DFT results

TM gives CaLa2SiN (space group P4/mmm, #123) a volume per atom of 23.7 A^3/atom. r²SCAN gives VCoGe (space group F-43m, #216) a cell length a of 5.469 Å, a mass per unit volume of 7.412 g/cc and a mean nearest-neighbour distance of 2.368 Å. r²SCAN gives KCdSbBrCl5 (space group P1, #1) a mass per unit volume of 3.083 g/cc, a mean nearest-neighbour distance of 2.715 Å, a cell length a of 6.867 Å, a unit cell dimension b of 6.881 Å, a c-axis length of 6.955 Å and a mean separation ⟨d⟩ between chlorine and its 2 closest neighbors of 2.660 Å. PBEsol+U predicts that CaIrCuZn (space group R3m, #160) has a DOS within ~0.2 eV of EF of 0.430 states/eV per atom and a Fermi velocity averaged over the Fermi surface of 5.194 10⁵ m/s. PBEsol+D3 predicts that In4AsBi3 (space group P-43m, #215) (on the lattice of Ga4AsBi3) has a computed band gap Eg of 0.00 eV. HSE06 predicts that Ti4LiCu (space group Cmmm, #65) (remark: without LO-TO splitting) has a highest-frequency Γ mode without LO–TO splitting of 468 cm⁻¹. PET-OMAD-S+D3(BJ) (machine-learned potential) predicts that CuF3 (copper(III) fluoride) (space group R-3c, #167) (+2.4% biaxial strain in the (10-10) plane, other dimensions held) (remark: without LO-TO splitting) has a highest-frequency Γ mode without LO–TO splitting of 555 cm⁻¹. PET-OMAD-S+D3(BJ) (machine-learned potential) predicts that InGaAlP3 (space group Imm2) has a volume per atom of 21.3 A^3/atom. LDA gives Rb2AgNbO4 (space group I-42m, #121) (on the lattice of Rb2KNbO4) a computed band gap Eg of 1.66 eV. HSE06 gives MnFeCoSn (space group Pmmm, #47) (remark: doubtful: it relaxed to a cell whose proportions differ from the given one's by over 8%) an isotropic aggregate VP of 4.875 km s⁻¹, a transverse sound velocity vt of the polycrystalline aggregate of 2.919 km s⁻¹ and a θD^el of 385.7 K. r²SCAN predicts that Cs3AuO (space group Pm-3m) has a volume per atom of 39.3 A^3/atom. Measurements on Cs3AuO (P63/mmc) find a volume of 37.49 Å³/atom (diffraction). TASK predicts that CaMg5Se6 (space group C2/m, #12) (-1% biaxial strain in the (100) plane) has a computed band gap Eg of 4.37 eV.